r2SCAN gives Nb6NiAg in Pm-3 a volume of 17.1 Å³/atom.
HSE06 predicts that rhombohedral AlBiO3 has a volume of 11.1 Å³/atom.
PET-OMat-S (machine-learned potential) predicts that GaCa2O3Br in P4/nmm (under an applied pressure of 9 GPa) has a volume of 14.0 Å³/atom.
PET-OMat-S (machine-learned potential) predicts that Ag3Au2Pd4 in C2/m has a volume of 16.6 Å³/atom.
r2SCAN predicts that Zn2Ca3Sr3 in Pmm2 has a volume of 37.6 Å³/atom.
PBEsol predicts that Pd2CoGe4 in C2/m has a volume of 15.4 Å³/atom.
HSE06 gives Au6PNbS8 in P-4m2 a volume of 28.7 Å³/atom.
MACE-MPA-0 (machine-learned potential) predicts that Cu5Fe3 in P2/m has a volume of 12.1 Å³/atom.
r2SCAN+rVV10 gives CuGeOS in P4/nmm a volume of 17.7 Å³/atom.
PBEsol gives RbSbV2O6 in I-42m (remark: doubtful) a volume of 11.1 Å³/atom.
PBEsol predicts that Pd4Sr2As3 in I-4m2 (under an applied pressure of 4 GPa) has a volume of 19.6 Å³/atom.
r2SCAN+D3(BJ) gives C6H14N4O4S2 in P-1 (at 0.5 GPa) a volume of 9.6 Å³/atom. Measurements on C6H14N4O4S2 (P-1) at ambient pressure find a volume of 10.85 Å³/atom (300 K, diffraction).
GFN1-xTB (tight binding) predicts that InAlPAs in P3m1 has a volume of 23.6 Å³/atom.
PBEsol predicts that Al4CuRu2 in R-3m has a volume of 14.1 Å³/atom.
PBEsol predicts that hemusite (MoSnCu6S8) has a volume of 19.2 Å³/atom.
PET-OMat-S (machine-learned potential) gives SnAg2Cu3 in Amm2 (under uniaxial strain of +3.6% in the [100] direction) a volume of 15.8 Å³/atom.
HSE06+D3 gives SnTi4S10 in C2/m a volume of 20.4 Å³/atom.
LDA gives Ge5SnS5Se in P3m1 (under an applied pressure of 6 GPa) a volume of 18.5 Å³/atom.
PBEsol predicts that palladium monotelluride in Fm-3m has a volume of 20.9 Å³/atom. As measured, PdTe (P63/mmc) has a volume of 21.17 Å³/atom (diffraction).
PBEsol predicts that VHfMo2N4 in R3m has a volume of 10.1 Å³/atom.
EAM (force field) predicts that CuPt4Ni3 in P4/mmm (under uniaxial strain of +1% in the [001] direction) has a volume of 12.7 Å³/atom.
rev-vdW-DF2 gives Te3As4 in R-3m a volume of 26.0 Å³/atom.
MACE-MPA-0 (machine-learned potential) predicts that Pd2RuSi4 in R-3m has a volume of 15.4 Å³/atom.
r2SCAN predicts that Chevrel-phase Mo3Se4 has a volume of 22.2 Å³/atom. Experimentally, it has a volume of 21.06 Å³/atom (diffraction).